## CaYLi2Ga2 in P-3m1
vdW-DF2 results
density of states N(E) averaged over approximately EF ± 0.2 eV: 0.725 states/eV per atom

## tetragonal LiAg2PS4 in I-42m, no. 121
PBEsol results
frequency of the lowest Γ-point optical mode (negative values denote imaginary frequencies): 38.00 1/cm
mean high-frequency relative permittivity: 6.420
n_avg (long-wavelength limit, mean over directions): 2.534

## tetragonal Sr2ZrPt3Sb4 (strontium zirconium platinum antimonide) in P-4m2, no. 115, -2.4% isotropic strain within the (001) plane
HSE12s+SOC results
calculated Eg: 0.00 eV

## orthorhombic SeO2Cl2 in Fdd2, no. 43, external pressure of 2 GPa
HSE06+D3 results
remark: doubtful
hole effective mass (harmonic mean over directions): 3.074 m_e

## GdSn3 in P4/mmm, -1.5% uniaxial strain along [110]
PBEsol results
cell length a: 4.613 Å
lattice constant c: 4.693 Å
ρ_calc: 8.538 g/cm3
mean NN distance: 3.238 Å
d_min(Gd–first shell): 3.238 Å
longest center-to-vertex distance in the Gd coordination polyhedron: 3.290 Å

## Mn2CoGe in P4/mmm
PBEsol results
total magnetic moment per atom: 1.29 μ_B/atom
experiment: Mn2CoGe (F-43m): saturation moment per atom = 0.7475 μB (polycrystal, 5 K, SQUID)

## tetragonal intermetallic HfZr4Hg in P4/mmm, no. 123
PET-OMat-S (machine-learned potential) results
K0: 90 GPa

## cubic intermetallic EuHg in Pm-3m, no. 221, starting from the orthorhombic Pnma phase
HSE06 results
remark: doubtful
density of states N(E) averaged over approximately EF ± 0.4 eV: 0.542 states/eV per atom

## tetragonal Tl3SeO4F in I4/mcm, no. 140
SevenNet-0 (machine-learned potential) results
remark: without LO-TO splitting
highest Γ-point phonon frequency: 779 1/cm

## tetragonal gadolinium vanadate in P4/nbm, no. 125
r2SCAN results
largest single-site spin moment (m_max): 6.750 μB

## orthorhombic intermetallic IrCo2Cu2Al in Imm2, no. 44, external pressure of 12 GPa
LDA results
density of states N(E) averaged over approximately EF ± 0.2 eV: 1.141 states/eV per atom
spin polarisation near the Fermi level: -48.44 %
largest single-site spin moment (m_max): 0.935 μB

## cubic intermetallic Li3Sn in Fm-3m, no. 225
PBEsol results
V/N: 17.2 Å³/atom

## CaAuAs in P-6m2
r²SCAN+D3(BJ) results
remark: doubtful: it includes the strain energy of another functional's geometry
E_f: -0.96 eV per atom

## cubic iron monoaluminide in Pm-3m, no. 221, +1.5% shear, axes [001] and [110]
HSE06 results
remark: doubtful: the cells may be in different spin or electronic states, so their differences needn't come from the stated change
density of states N(E) averaged over approximately EF ± 0.2 eV: 0.160 states/eV per atom
spin polarisation near the Fermi level: -21.82 %
largest single-site spin moment (m_max): 1.026 μB
experiment: unstrained FeAl (Pm-3m): ordered moment = 0 μB (for Fe)

## tetragonal Ge9C in I-4, no. 82
GFN1-xTB (tight binding) results
elastic stiffness c44: 47.76 GPa
VRH Poisson's ratio: 0.284
HV (empirical estimate): 6.104 GPa
longitudinal wave velocity of the polycrystalline aggregate: 5.106 km s⁻¹
aggregate shear-wave velocity VS: 2.805 km s⁻¹
θD^el: 334.7 K

## tetragonal Pb4CdS4Te in I4/m, no. 87, -0.5% [100] uniaxial strain
r2SCAN results
calculated Eg: 0.91 eV